| crystal | symmetry | case | functional | remark | result | lab value |
|---|---|---|---|---|---|---|
| InGa3P3Sb | R3m | +1% biaxial strain in the (0001) plane, other dimensions held | r2SCANh | - | calculated band gap E<sub>g</sub> 0.42 eV | - |
| W2Ta | Cmmm | - | HSE06 | - | E<sub>f</sub> -0.10 eV per atom | - |
| In<sub>4</sub>NPAs<sub>2</sub> | R3m | - | HSE06 | - | cell volume per atom 24.3 Å3/atom | - |
| CoAuP | P4/nmm | - | HISS+SOC | - | cell volume per atom 13.6 Å3/atom | - |
| RuRh<sub>7</sub> | Fm-3m | - | PET-OMAD-S (machine-learned potential) | - | lowest q = 0 optical phonon frequency ν<sub>opt</sub> (minus sign if imaginary) 133.2 cm⁻¹ | - |
| GaB2Sb3 | P3m1 | - | r2SCAN | - | lowest q = 0 optical phonon frequency ν<sub>opt</sub> (minus sign if imaginary) 54.01 cm⁻¹ | - |
| SnFe<sub>3</sub>Ge<sub>2</sub> | P6/mmm | -1.5% uniaxial strain along [11-20] | PBEsol | without LO-TO splitting | maximum zone-center phonon frequency (no LO-TO splitting) 314 cm⁻¹ | - |
| CaMg3Se4 | Pm-3m | - | LDA | - | E<sub>f</sub> -1.51 eV per atom | - |
| Ca<sub>2</sub>LaCu | P4mm | - | HSE06 | - | DOS near E<sub>F</sub> (about ±0.2 eV) 1.056 states/eV per atom; mean Fermi speed 2.210 10⁵ m/s | - |
| CdS | R3m | +2.25% biaxial strain in the (0001) plane, other dimensions held | HSE06 | without LO-TO splitting | maximum zone-center phonon frequency (no LO-TO splitting) 281 cm⁻¹ | CdS (F-43m): highest zone-centre phonon = 246 cm⁻¹ (film, 4.1 nm, 100 K, in situ resonant Raman) |
| YAlF<sub>6</sub> | Fm-3m | +3% biaxial strain in the (001) plane | LDA | - | cell volume per atom 15.9 Å3/atom | - |
| Ba<sub>2</sub>AgAs | Fm-3m | - | PBEsol | - | ν<sub>H</sub> 0.245; speed of sound (longitudinal, polycrystalline) 3.281 km s⁻¹; transverse acoustic velocity v<sub>T</sub> in polycrystalline form 1.908 km s⁻¹; Debye temperature (elastic) 201.2 K | - |
| Ga<sub>3</sub>PO<sub>7</sub> | R3m | - | r2SCAN | - | average ε<sub>∞</sub> 3.209; n<sub>∞</sub> (orientational average) 1.792; birefringence n<sub>∥</sub> − n<sub>⊥</sub> relative to the optic axis 0.015 | - |
| InGa2P2As | I-4m2 | at 1.5 GPa | vdW-DF3-opt2 | - | calculated smallest valence-to-conduction band gap at the same k-point 0.685 eV | - |
| Cd<sub>2</sub>Ag<sub>3</sub> | Immm | -3% uniaxial strain along [001] | PBEsol | without LO-TO splitting | maximum zone-center phonon frequency (no LO-TO splitting) 149 cm⁻¹ | - |
| wurtzite-derived Mg<sub>2</sub>PN<sub>3</sub> | - | +1% uniaxial strain along [001] | SCAN+rVV10 | - | energy relative to the unstrained structure 0.436 meV per atom; uniaxial stress σ (positive in tension) 1.549 GPa | - |